Computed values

Experiment gives K2GeF6 (P-3m1) a formation enthalpy of -2.998 eV per atom (at 298 K, by solution calorimetry). Calculations on K2GeF6 (space group Fm-3m) with PBEsol+D3(BJ) (remark: doubtful: it includes the strain energy of another functional's geometry) yield an enthalpy of formation of -2.8 eV/atom. Calculations on orthorhombic TaIr (space group Pmma) with PBEsol yield an enthalpy of formation of -0.6 eV/atom. Calculations on tetragonal Sr4Mg3Al (space group P4/mmm) with r2SCAN yield an enthalpy of formation of -0.1 eV/atom. Calculations on monoclinic Co3Ni5 (space group P2/m) with rev-vdW-DF2 (remark: doubtful: it includes the strain energy of another functional's geometry) yield an enthalpy of formation of 0.0 eV/atom. With PBEsol, we obtain for orthorhombic Be4ZnCd3S2Te6 (space group Fmm2) an enthalpy of formation of -0.4 eV/atom. Calculations on hexagonal NaGaSi (space group P6_3/mmc) with r²SCAN+D3(BJ) yield an enthalpy of formation of -0.1 eV/atom. With MS0, we obtain for HfTiNbN3 (space group P3m1) (remark: doubtful: it includes the strain energy of another functional's geometry) an enthalpy of formation of -1.5 eV/atom. Calculations on orthorhombic Ag2PO4 (space group Fddd) with LDA (remark: doubtful: it includes the strain energy of another functional's geometry) yield an enthalpy of formation of -1.4 eV/atom. Calculations on Cu3Sc2InO6 (space group C2/m) with optPBE-vdW yield an enthalpy of formation of -2.1 eV/atom. With r2SCAN, we obtain for hexagonal Sr2Zn6Ga3 (space group P-62m) an enthalpy of formation of -0.3 eV/atom. With vdW-DF-cx, we obtain for monoclinic Au2Ag3 (space group C2/m) (remark: doubtful: it includes the strain energy of another functional's geometry) an enthalpy of formation of -0.1 eV/atom. With SOGGA, we obtain for tetragonal CaRh2GaSi (space group P4/nmm) (remark: doubtful: it includes the strain energy of another functional's geometry) an enthalpy of formation of -0.9 eV/atom. With PBEsol, we obtain for Rb2PdCl3I (space group Amm2) an enthalpy of formation of -1.4 eV/atom. With rVV10, we obtain for La8IrPt5 (space group I-4) (remark: doubtful: it includes the strain energy of another functional's geometry) an enthalpy of formation of -1.0 eV/atom. With HSE06, we obtain for a 2D slab of monoclinic MnAsS4 (space group C2/m) (1 ML) (remark: doubtful: it includes the strain energy of another functional's geometry) an enthalpy of formation of -0.2 eV/atom. With OFR2, we obtain for In4Sc2Ag5Pd (space group I4mm) (remark: doubtful: it includes the strain energy of another functional's geometry) an enthalpy of formation of -0.2 eV/atom.